| Formula | Space group | Method | Computed band gap [eV] | expt. |
|---|---|---|---|---|
| Y2WO6 | P212121 | HSE06 | 5.01 | - |
| Ag₃BrF₃ | C2/m, #12 | HSE06 | 0.00 | - |
| PdGe₁₂Si₁₆P₃ | P1, #1 | HSE06 | 0.18 | - |
| Ni | Fm3̄m, #225 | HSE06 | 0.00 | band gap 0 eV (a metal, no gap) |